Benchmark for C10H10N2 (Fdd2)

Volume
- measured: 9.29 Å³/atom (100 K, diffraction)
- measured: 9.37 Å³/atom (120 K, diffraction)
- calculated, r2SCAN+rVV10: 8.87 Å³/atom